Calculated properties

DFT-HSE06 predicts that Ag2CeLaO2Se2 [P4mm] has a computed band gap of 2.0 eV.

G0W0 from r²SCAN, plus r²SCAN's shift by spin-orbit coupling gives CuBaSeF [P4/nmm] (r2SCAN-optimized structure) a computed band gap of 2.9 eV. Experimentally, it has a band gap of 3.0 eV (298 K, bulk sample, undoped).

DFT-HSE06 gives a disordered solid solution of Ge0.938Pd0.062S [Pnma] (remark: The cell didn't keep the structure that is given, since its layers have bonded to each other (one Pd-S contact between them has closed from 3.23 to 2.46 Å), so its values are those of a distorted form) a computed band gap of 1.0 eV.

DFT-r2SCAN predicts that BaLa2Ru [R-3m] has a computed band gap of 0.0 eV.

GW (G0W0 from r²SCAN) gives AuAsS [Pca21] a computed band gap of 0.8 eV.

DFT-HSE06 gives Ca4PS2 [Cmcm] a computed band gap of 0.7 eV.

GW (G0W0 from r²SCAN) gives Cu2InGaS4 [I-4] a computed band gap of 1.6 eV.

r²SCAN+rVV10 predicts that Ba4AsS2 [Cmcm] has a computed band gap of 0.1 eV.

r²SCAN+U predicts that K2CuNiF6 (potassium copper nickel fluoride) [P4/mbm] has a computed band gap of 2.7 eV.

DFT-HSE06 gives KLiBiF6 [P-31c] a computed band gap of 1.5 eV.

DFT-HSE06 gives Ba2CoN2 (barium cobalt nitride) [I4/mmm] a computed band gap of 1.8 eV.

G0W0 from HSE06 predicts that AgIO3 [Pca21] (cell and ions relaxed in r2SCAN+rVV10) has a computed band gap of 4.9 eV. Measurements on it find a band gap of 3.4 eV (approximate value).

GW (G0W0 from HSE06) gives TaMnRuGe (tantalum manganese ruthenium germanide) [F-43m] a computed band gap of 0.2 eV.

G0W0 from r²SCAN, plus r²SCAN's shift by spin-orbit coupling gives CuP2 (copper phosphide) [P21/c] (r2SCAN-optimized structure) a computed band gap of 1.4 eV. As measured, it has a band gap of 1.55 eV (optical absorption edge at room temperature).

revTPSS predicts that InSb2Se4Br [C2/m] has a computed band gap of 1.2 eV. In experiments on InSb2Se4Br (C2/m), the band gap is 1.35 eV (UV-vis diffuse reflectance).

GW (G0W0 from r²SCAN) gives GaInCu2Te2Se2 [C2] a computed band gap of 0.9 eV.

GW (G0W0 from r²SCAN) predicts that chalcopyrite InAgS2 [I-42d] has a computed band gap of 1.7 eV. In the lab, it shows a band gap of 1.9 eV (chalcopyrite, direct, at unspecified low temperature, electroreflectance).

LAK gives chalcopyrite SnZnAs2 a computed band gap of 0.4 eV. In experiments on SnZnAs2 (I-42d), the band gap is 0.7 eV (polycrystal, thermal gap from Arrhenius slope of high-temperature conductivity).

GW (G0W0 from r²SCAN) gives SrTiO3 [R-3c] a computed band gap of 3.5 eV. In experiments on SrTiO3 (Pm-3m), the band gap is 3.2 eV (298 K).

GW (G0W0 from r²SCAN) gives LaAsO3 [P21/m] a computed band gap of 4.7 eV.

GW (G0W0 from r²SCAN) gives PtGeSe [Pca21] a computed band gap of 0.8 eV.

r²SCAN+U+rVV10 predicts that Tl2VCl6 (thallium vanadium chloride) [I4/mmm] has a computed band gap of 0.8 eV.

G0W0 from r²SCAN gives hexagonal LaBr3 [P63/m] (cell and ions relaxed in r2SCAN+rVV10) a computed band gap of 5.6 eV. In the lab, it shows a band gap of 5.9 eV.

G0W0 from r²SCAN predicts that pyrite-type RuS2 [Pa-3] (r2SCAN-optimized structure) has a computed band gap of 1.2 eV. When it is measured, the band gap is 1.4 eV.

DFT-HSE06 gives Ba2NiPtO6 (barium nickel platinum oxide) [Fm-3m] a computed band gap of 0.5 eV.

DFT-HSE06 gives a disordered solid solution of Mg0.75Mn0.25Se [P63mc] a computed band gap of 3.4 eV.

DFT-HSE06 gives a disordered solid solution of GaN0.938Sb0.062 [P63mc] a computed band gap of 1.0 eV.

DFT-HSE06 predicts that Chevrel-phase Mo6US8 has a computed band gap of 0.7 eV.

DFT-HSE06 predicts that RbBaFeH6 (rubidium barium iron hydride) [F-43m] has a computed band gap of 3.3 eV.

GW (G0W0 from r²SCAN) predicts that CuMg2GaSe4 [I-42m] has a computed band gap of 2.4 eV.

DFT-r2SCAN gives Ba5Si2Bi [I4/mcm] a computed band gap of 0.1 eV.

DFT-HSE06 gives CsKBiF6 (cesium potassium bismuth fluoride) [P-31c] a computed band gap of 1.6 eV.